Computed values

[r²SCAN] indium monoselenide (I4/mmm, No. 139), -3% biaxial strain parallel to (110): lattice parameter a = 4.146 Å, lattice parameter c = 11.16 Å, calculated density = 6.715 g cm⁻³, mean nearest-neighbour distance = 2.602 Å, shortest In–neighbor distance in the first coordination shell = 2.602 Å, longest In bond length in the first coordination shell = 3.007 Å; vs measured: unstrained InSe (rhombohedral, R3m): density = 5.53 g/cm³
[GGA-PBEsol] BaYCu₂Ga₂ (P3̄m1, No. 164): E_form = -0.40 eV/atom
[rSCAN] CsCdCoH6 (P312), at 6 GPa: CBM effective mass = 1.11 m0
[r²SCAN] MgCdSe₂ (R3̄m, No. 166): ΔE relative to P6̄m2 = -15.43 meV/atom
[HISS] lead metastannate (Fd3̄m, No. 227), at p = 2 GPa: theoretical electronic band gap = 0.00 eV; vs measured: PbSnO3 (Fd-3m) at ambient pressure: band gap = 2.8 eV (powder, UV-vis diffuse reflectance)
[r²SCAN+D3(BJ)] CaSrP₂Te₃Se₃ (P1, No. 1): volume per atom = 30.9 A^3/atom
[HSE06+D3] Hf2TiSSe5 (P3m1), +1% biaxial strain in the (0001) plane: theoretical min. direct gap = 0.889 eV, strain energy Es = 2.367 meV/atom, average in-plane stress (σxx + σyy)/2 (tensile > 0) = 1.528 GPa
[rVV10] C54H58Sn2 (P-1): volume per atom = 9.2 A^3/atom
[r²SCAN] Ca₃FeRuO₈ (R3m, No. 160): magnetization M = 0.39 μB per atom
[GGA-PBEsol] PdNi2AuIn2 (Cmmm): volume per atom = 17.4 A^3/atom
[GGA-PBEsol] Ca₂TaCo₄Si₃ (P4̄m2, No. 115): bulk modulus = 134 GPa
[PBE0] BClBrI (P2₁/m, No. 11), -1% biaxial strain parallel to (010): theoretical electronic band gap = 5.23 eV